With r²SCAN+rVV10, we obtain for CsK2ScV2O8 (P-3m1) a bulk modulus of 64 GPa.
With r²SCAN+rVV10, we obtain for Mo5O14Cl2 (Pc) a bulk modulus of 24 GPa.
With DFT-r2SCAN, we obtain for Ce₂EuO₄ (Fd3̄m) a bulk modulus of 98 GPa.
Calculations on La3RhPtAu4 (Amm2) with DFT-r2SCAN yield a bulk modulus of 82 GPa.
Calculations on RbBeAs (C2/m) with r²SCAN+rVV10 yield a bulk modulus of 28 GPa.
With DFT-r2SCAN, we obtain for YMnSi (P4/nmm) a bulk modulus of 86 GPa.
With DFT-r2SCAN, we obtain for PaCu₂Ge₂ (C2/m) a bulk modulus of 122 GPa.
Calculations on CaAuCd (P-62m) with DFT-r2SCAN yield a bulk modulus of 60 GPa.
Calculations on Pb₅Ti₂O₉ (Imm2) with r²SCAN+rVV10 yield a bulk modulus of 37 GPa.
Calculations on Zr₂Nb₄Al₄C₉ (R3̄m) (spin-restricted) with DFT-r2SCAN yield a bulk modulus of 236 GPa.
With DFT-PBE, we obtain for ZrReP (Pnma) a bulk modulus of 219 GPa.
Calculations on Pt5ZnSi (P4/mmm) with DFT-r2SCAN yield a bulk modulus of 227 GPa.
Calculations on BaMg(CO₃)₂ (R3̄) with DFT-r2SCAN yield a bulk modulus of 77 GPa. In the lab, BaMg(CO3)2 (R-3c) shows a bulk modulus of 66.2 GPa (single crystal, single-crystal X-ray diffraction in a diamond-anvil cell).
Calculations on ordered Ti₂Ta₀.₅Nb₂.₅ (P4/mmm) with DFT-PBE yield a bulk modulus of 140 GPa.
Calculations on MnIn₃P₃Se (R3m) with DFT-r2SCAN yield a bulk modulus of 64 GPa.
With r²SCAN+rVV10, we obtain for α-PbSnF4 (P4/nmm) a bulk modulus of 38 GPa.